Calculated properties

* LaYO₃ (P3m1, trigonal), +2.25% biaxial strain in the (10-10) plane, other dimensions held: WC calculated direct gap E_g,dir 4.272 eV
* ScNbO₄ (P-4m2, tetragonal), at 3 GPa: PBE0 calculated direct gap E_g,dir 4.275 eV; vs experiment: ScNbO4 (monoclinic wolframite-type, P2/c) at ambient pressure: band gap = 4.8 eV (powder, UV-vis diffuse reflectance)
* GeSi₃O₈ (Immm, orthorhombic), -3% uniaxial strain along [010]: HSE calculated direct gap E_g,dir 6.073 eV
* KRbInLiCl₆ (F-43m, cubic): r2SCANh calculated direct gap E_g,dir 4.383 eV
* SrAl₂TiO₆ (P4/mmm, tetragonal): GW (G0W0 from PBE) calculated direct gap E_g,dir 1.688 eV
* MgZnO2 (P3m1), +1% biaxial strain in the (0001) plane: GLLB-SC calculated direct gap E_g,dir 3.851 eV; vs experiment: MgZnO2 (alloy, P63mc): band gap = 4.5 eV (film)
* Mg3S2Se (P3m1): r2SCAN0+D4 calculated direct gap E_g,dir 4.640 eV
* GaN₅O₁₄ (I-4, tetragonal), +1.5% biaxial strain in the (001) plane: HSE06@PBE calculated direct gap E_g,dir 3.896 eV
* Sc₃InN₄ (R-3m, rhombohedral), -1.5% uniaxial strain along [0001]: GGA-PBEsol calculated direct gap E_g,dir 1.652 eV
* Ga₃NO₃ (R-3m, rhombohedral), -1% uniaxial strain along [11-20]: HSE06@PBE calculated direct gap E_g,dir 3.076 eV
* GaN, on the lattice of AlN: SCAN calculated direct gap E_g,dir 3.088 eV; vs experiment: unstrained GaN (P63mc): band gap = 3.5 eV (bulk)
* In₅AlN₆ (P-4m2, tetragonal), +2.25% biaxial strain in the (001) plane: DFT-LDA calculated direct gap E_g,dir 0.222 eV
* chalcopyrite AgInTe₂: r2SCAN+D3(BJ) calculated direct gap E_g,dir 0.593 eV; vs experiment: smallest direct gap = 1.12 eV (300 K, absorption)
* RbNbS₃ (Amm2, orthorhombic): PBE0 calculated direct gap E_g,dir 2.424 eV
* cubic perovskite CsMgF₃: GW (G0W0 from PBE) calculated direct gap E_g,dir 10.48 eV
* CsCl-type CsI: HSE calculated direct gap E_g,dir 4.783 eV; vs experiment: band gap = 6.0 eV
* BaTiO₃ (Amm2, orthorhombic), +1.2% biaxial strain in the (001) plane: GLLB-SC calculated direct gap E_g,dir 4.475 eV; vs experiment: unstrained BaTiO3 (tetragonal, P4mm): smallest direct gap = 3.05 eV (single crystal, 298 K, from k^2 extrapolation, optical absorption edge)
* SnGeS₂Se₂ (Pm, monoclinic), +1.6% uniaxial strain along [001]: DFT-LDA (remark: doubtful: the gap is so narrow that the bands may be crossed or inverted) calculated direct gap E_g,dir 0.418 eV
* ZrO₂ (Pca2₁, orthorhombic), -1.5% biaxial strain in the (001) plane, other dimensions held: GGA-PBEsol calculated direct gap E_g,dir 3.916 eV; vs experiment: unstrained ZrO2 (monoclinic, P21/c): smallest direct gap = 5.3 eV (electron energy loss spectroscopy)
* TiGeSi₂O₈ (Immm, orthorhombic), -1% biaxial strain in the (100) plane: HSE calculated direct gap E_g,dir 3.419 eV
* MgHf₂O₅ (Cmcm, orthorhombic), -2.4% uniaxial strain along [010]: PBE0@PBE calculated direct gap E_g,dir 7.486 eV
* Ge₅Si₃ (Pmm2, orthorhombic), -0.75% uniaxial strain along [100]: GFN1-xTB (tight binding) calculated direct gap E_g,dir 0.353 eV
* B₂AlN₃ (Imm2, orthorhombic): HSE06@PBE calculated direct gap E_g,dir 4.716 eV
* 15R-ZnS (R3m, rhombohedral): HSE calculated direct gap E_g,dir 3.493 eV; vs experiment: ZnS (sphalerite, F-43m): band gap = 3.6 eV